rev-vdW-DF2 gives rhombohedral WMoS₃Se (R3m, #160) (+1.5% biaxial strain in the (0001) plane) a lattice parameter along the a axis of 3.253 angstrom, a unit-cell parameter c of 37.13 angstrom, a crystal density of 6.661 g cm⁻³, a mean nearest-neighbor separation of 2.447 angstrom, a smallest first-neighbour distance of molybdenum of 2.429 angstrom and a maximum first-shell Mo–neighbour separation r_max of 2.430 angstrom.
PBEsol gives ceria (CeO₂) (+0.5% biaxial strain in the (111) plane) a lattice parameter along the a axis of 5.406 angstrom, a crystal density of 7.237 g cm⁻³, a mean nearest-neighbor separation of 2.326 angstrom, a smallest first-neighbour distance of oxygen of 2.326 angstrom, a maximum first-shell O–neighbour separation r_max of 2.346 angstrom and an out-of-plane strain ε⊥ for the (111) orientation of -0.554 %. In the lab, unstrained CeO2 (Fm-3m) shows a density of 7.3 g/cm³ (given as specific gravity). In the lab, unstrained CeO2 (fluorite, Fm-3m) shows a = 5.41 Å (X-ray diffraction).
PBEsol predicts that orthorhombic WRuIr₂ (Pmm2, #25) (-1% uniaxial strain along [001]) has a lattice parameter along the a axis of 2.744 angstrom, a unit cell dimension b of 4.357 angstrom, a unit-cell parameter c of 4.715 angstrom, a crystal density of 19.71 g cm⁻³, a mean nearest-neighbor separation of 2.680 angstrom and a smallest first-neighbour distance of iridium of 2.674 angstrom.
PBEsol gives Fe2TeO6 (P42/mnm) (spins ferromagnetic) a lattice parameter along the a axis of 4.429 angstrom, a unit-cell parameter c of 8.976 angstrom, a crystal density of 6.324 g cm⁻³ and a mean nearest-neighbor separation of 1.896 angstrom. As measured, Fe2TeO6 (P42/mnm) has a = 4.601, c = 9.087 Å (diffraction).
PBE predicts that orthorhombic CoPtNi (Imm2, #44) (-2% biaxial strain in the (001) plane) has a lattice parameter along the a axis of 2.600 angstrom, a unit cell dimension b of 3.558 angstrom, a unit-cell parameter c of 8.019 angstrom, a crystal density of 14.00 g cm⁻³, a mean nearest-neighbor separation of 2.541 angstrom and a smallest first-neighbour distance of platinum of 2.600 angstrom.
PBEsol gives Cs2Cu2Cl3Br3 (Cm) a lattice parameter along the a axis of 12.56 angstrom, a unit cell dimension b of 7.175 angstrom, a unit-cell parameter c of 6.190 angstrom, a crystal density of 4.400 g cm⁻³, a mean nearest-neighbor separation of 2.606 angstrom and a conventional unit-cell parameter β of 91.84 deg.
PBE predicts that orthorhombic PbRuO₄ (Cmmm, #65) has a lattice parameter along the a axis of 6.866 angstrom, a unit cell dimension b of 6.922 angstrom, a unit-cell parameter c of 3.273 angstrom, a crystal density of 7.948 g cm⁻³ and a mean nearest-neighbor separation of 2.025 angstrom.
PBE+U gives hexagonal Cs₆MnO₄ (P6₃mc, #186) a lattice parameter along the a axis of 10.27 angstrom and a unit-cell parameter c of 7.052 angstrom.